C44: theory against experiment

### α-Dy
| source | value | notes |
|---|---|---|
| GGA-PBEsol | 24.5 GPa | calculated |
| DFT-LDA | 23 GPa | calculated |
| optB86b-vdW | 24.4 GPa | calculated |
| r2SCAN meta-GGA | 25.3 GPa | calculated |
| GGA-PBE | 25.3 GPa | calculated |
| AM05 | 25.1 GPa | calculated |
| r2SCAN+D3 | 28 GPa | calculated |
| PBE+D3 | 25 GPa | calculated |
| measured | 24.3 GPa | hcp, single crystal, 298 K |

### KI (Fm-3m)
| source | value | notes |
|---|---|---|
| GGA-PBE | 3.75 GPa | calculated |
| SevenNet-0 (machine-learned potential) | 0.83 GPa | calculated |
| MS2 | 3.9 GPa | calculated |
| B3LYP | 4.2 GPa | calculated |
| BEEF-vdW | 4.1 GPa | calculated |
| GGA-PBEsol | 3.44 GPa | calculated |
| r2SCAN0 | 4 GPa | calculated |
| HSE06 hybrid DFT | 3.9 GPa | calculated |
| measured | 3.7 GPa | cubic, single crystal, 298 K |
| measured | 3.73 GPa | NaCl type, single crystal, 298 K |
| measured | 3.8 GPa | single crystal, 298 K |

### zinc-blende GaP (F-43m)
| source | value | notes |
|---|---|---|
| B3LYP | 70.1 GPa | calculated |
| DFT-LDA | 71.33 GPa | calculated |
| PET-OMAD-S+D3(BJ) (machine-learned potential) | 60.09 GPa | calculated |
| MACE-MPA-0+D3(BJ) (machine-learned potential) | 50.34 GPa | calculated |
| GGA-PBEsol | 67.43 GPa | calculated |
| r2SCAN meta-GGA | 73.2 GPa | calculated |
| PBE0 | 73.4 GPa | calculated |
| HSE06+D3 | 75.7 GPa | calculated |
| measured | 70.33 GPa | single crystal, 300 K |
| measured | 70.47 GPa | single crystal, 300 K |

### hexagonal close-packed Re
| source | value | notes |
|---|---|---|
| GGA-PBEsol | 172.4 GPa | calculated |
| PBE0 | 142 GPa | calculated |
| optB86b-vdW | 160 GPa | calculated |
| GGA-PBE | 155 GPa | calculated |
| HSE06 hybrid DFT | 149 GPa | calculated |
| optB88-vdW | 151 GPa | calculated |
| DFT-LDA | 178 GPa | calculated |
| r2SCAN meta-GGA | 157 GPa | calculated |
| measured | 162.5 GPa | single crystal, 300 K |
| measured | 168.5 GPa | hcp, single crystal, lowest temperature with data |
| measured | 160.6 GPa | hexagonal, single crystal, 298 K |